ilmenite CdSnO3 (R-3) (-2.4% biaxial strain in the (10-10) plane) was studied in HSE, where its computed smallest direct gap equals 2.920 eV. When unstrained CdSnO3 (ilmenite, R-3) is measured, the band gap is 3.07 eV.

Within HSE, Cu2InGaS4 (I-4) is found to have a computed smallest direct gap of 1.742 eV.

Within HSE, Rb2CuAuC4 (Pmmm) (at 0.5 GPa) is found to have a computed smallest direct gap of 3.009 eV.

rhombohedral beryllium cadmium zinc sulfide (Be₂CdZn₂S₅) (R3m) was studied in Hartree-Fock, where its computed smallest direct gap equals 9.773 eV.

rhombohedral magnesium cadmium tungsten oxide (MgCd₂WO₆) (R3) (at 5 gigapascals) was studied in r²SCAN+D3(BJ)-ATM, where its computed smallest direct gap equals 3.193 eV.

cubic cesium indium chloride (CsInCl₃) (Fm-3m) was studied in GGA-PBEsol, where its computed smallest direct gap equals 1.839 eV. In the lab, CsInCl3 (charge-ordered distorted double perovskite, I4/m) shows an optical gap of 2.9 eV (300 K, optical absorbance in diamond anvil cell).

calcium ferrite-type In₂SrO₄ (-0.8% equibiaxial strain in (001)) was studied in r²SCAN, where its computed smallest direct gap equals 2.715 eV. In experiments on unstrained In2SrO4 (orthorhombic, Pnma), the band gap is 3.67 eV (powder, diffuse reflectance).

Within TASK, tetragonal Y₂MgSiO₆ (I4/m) (with the lattice vectors of MgLa₂SiO₆) is found to have a computed smallest direct gap of 5.052 eV.

Within HSE, trigonal indium gallium aluminum nitride (In₂Ga₃AlN₆) (P3m1) is found to have a computed smallest direct gap of 1.844 eV.

Tl3AsSe3 (R3m) was studied in HSE, where its computed smallest direct gap equals 1.434 eV. In the lab, it shows a band gap of 1.3 eV.

Within HISS, rhombohedral LaH₂Br (R-3m) (at 1.5 gigapascals) is found to have a computed smallest direct gap of 4.007 eV.

alpha-LiIO₃ (+0.8% equibiaxial strain in (0001)) was studied in GGA-PBEsol, where its computed smallest direct gap equals 3.550 eV.

tetragonal Al₂B₃N₅ (I-4m2) (at 2 gigapascals) was studied in LDA, where its computed smallest direct gap equals 3.271 eV.

rhombohedral Pb₃Sn₂Se₂Te₃ (R3m) was studied in r²SCAN+rVV10, where its computed smallest direct gap equals 0.416 eV.

tetragonal Ag₂MgGeSe₄ (I-4) (under uniaxial strain of -0.8% in the [100] direction) was studied in r²SCAN+D3(BJ)-ATM, where its computed smallest direct gap equals 1.026 eV.

trigonal SiH (P-3m1) was studied in HSE, where its computed smallest direct gap equals 2.947 eV.

Within PBEsol+D3(BJ), Ga2TeS (P63mc) is found to have a computed smallest direct gap of 0.466 eV.

Within MS1, orthorhombic Be₃Mg₂S₄Se (Imm2) is found to have a computed smallest direct gap of 3.296 eV.

Within DD-r²SCANH+SOC, rhombohedral ordered AlAs₀.₂Sb₀.₈ (R3m) (+3% [1-100] uniaxial strain, lateral dimensions fixed) is found to have a computed smallest direct gap of 0.904 eV.

monoclinic iridium nitride (IrN₂) (P2₁/c) (-1.2% equibiaxial strain in (010)) was studied in GGA-PBEsol, where its computed smallest direct gap equals 1.081 eV.

Li2SrSiS4 (I-42m) was studied in GGA-PBEsol, where its computed smallest direct gap equals 2.567 eV. Experimentally, Li2SrSiS4 (I-42m) has a band gap of 3.94 eV (tetragonal).

Within DD-RSH-CAM, tetragonal lithium silver bismuth sulfide (Li₂AgBiS₄) (I-42m) is found to have a computed smallest direct gap of 1.527 eV.

CaMg5P4 (P-3m1) was studied in HSE, where its computed smallest direct gap equals 2.814 eV.

orthorhombic indium niobium oxide (InNbO₄) (Cmcm) was studied in PBE0, where its computed smallest direct gap equals 6.001 eV.

tetragonal PH₄Br (P4/nmm) ([100], [001] shear strain component = +1.5%) was studied in HSE06+D3, where its computed smallest direct gap equals 5.464 eV, its energy relative to the unstrained cell equals 0.101 meV/atom and its shear stress equals 0.168 GPa.

Within GW (G₀W₀@r²SCAN), rhombohedral hafnium sulfide (HfS₂) (R-3m) (at 1 gigapascals) is found to have a computed smallest direct gap of 3.263 eV.

tetragonal strontium aluminum telluride (SrAl₂Te₄) (I422) (-2.25% biaxial (001) strain at constant perpendicular cell length) was studied in r²SCAN-L, where its computed smallest direct gap equals 1.787 eV.

orthorhombic gold phosphide (AuP) (Imma) was studied in TASK, where its computed smallest direct gap equals 0.519 eV.

Within B3LYP, SnZrSi2O7 (C2) is found to have a computed smallest direct gap of 4.697 eV.

CsRbCaCl4 (I4mm) (+1.2% biaxial strain in the (001) plane) was studied in HSE, where its computed smallest direct gap equals 6.373 eV.

cubic lead selenide (PbSe₂) (Pa-3) (-1.2% equibiaxial strain in (111)) was studied in GGA-PBEsol, where its computed smallest direct gap equals 0.377 eV.

trigonal SnZr₂S₂Se₄ (P3m1) (under uniaxial strain of -1.2% in the [11-20] direction) was studied in HISS, where its computed smallest direct gap equals 1.894 eV.